Se (C2/m) by PBE -> mean carrier speed at the Fermi energy 5.890 10⁵ m/s
In3Al4P5As2 (Cm), +1.2% shear strain between [001] and [010] by PET-MAD-S 1.6+D3(BJ) (machine-learned potential) -> energy relative to the unstrained structure 0.528 meV atom⁻¹, shear stress τ 0.588 GPa
ScAgSTe (Pmm2) by GW (G0W0 from PBE) -> theoretical min. direct gap 1.113 eV
HfTiN<sub>2</sub> (Pmmn), -3% (001) biaxial strain by PBE -> lowest zone-center optical phonon frequency (negative if imaginary) 125.5 1/cm
InGaAl2Sb4 (Pmm2) by PBEsol -> K<sub>0</sub> 50 GPa
AlB<sub>7</sub>N<sub>8</sub> (Imm2) by LDA (remark: doubtful: it includes the strain energy of another functional's geometry) -> ΔH<sub>f</sub> -1.2 eV/atom
AlN (P63/mmc) by HSE06@PBE -> theoretical min. direct gap 3.828 eV [experiment: AlN (F-43m): smallest direct gap = 5.93 eV (film, spectroscopic ellipsometry)]
Ru<sub>5</sub>Ni<sub>3</sub> (Pmm2), -3.6% (001) biaxial strain by PBEsol -> cell length a 2.555 Å, cell parameter along the b axis 3.978 Å, cell length c 9.369 Å, density 11.88 g/cm^3, mean nearest-neighbour distance 2.494 Å, shortest bond length from Ni to its first coordination sphere 2.483 Å
LaSi<sub>2</sub>TaO<sub>8</sub> (I-4m2), 7.5 GPa by HSE03 -> theoretical bandgap energy 4.5 eV
Pb<sub>4</sub>Ni<sub>2</sub>W<sub>2</sub>O<sub>13</sub> (Imm2) by PBE+U -> magnetic moment 0.2 μB/atom
Mg<sub>2</sub>ZnO<sub>3</sub> (C2/m), -1% (001) biaxial strain by rigid-ion Morse (force field) -> atomic volume 9 Å³/atom
rock-salt ZrN (Fm-3m), +0.75% uniaxial strain along [001] by PET-OMAD-S (machine-learned potential) (remark: without LO-TO splitting) -> highest-frequency Γ mode without LO–TO splitting 501 1/cm
Sr<sub>3</sub>CuFe<sub>2</sub>O<sub>6</sub> (P4/mmm) by PBEsol -> mean density of states in a window of roughly ±0.4 eV centred on E<sub>F</sub> 0.409 states/eV per atom, spin polarization near the Fermi level -60.02 %, largest single-site spin moment (m<sub>max</sub>) 2.663 μB
CsCl-type RuAl, 3 GPa by LAK (remark: without LO-TO splitting) -> highest-frequency Γ mode without LO–TO splitting 324 1/cm
antiperovskite Cr3GaN (Pm-3m) by PBE -> mean density of states in a window of roughly ±0.2 eV centred on E<sub>F</sub> 1.046 states/eV per atom
Pb<sub>2</sub>SbNbO<sub>6</sub> (Pmm2) by MACE-MPA-0 (machine-learned potential) (remark: without LO-TO splitting) -> highest-frequency Γ mode without LO–TO splitting 798 1/cm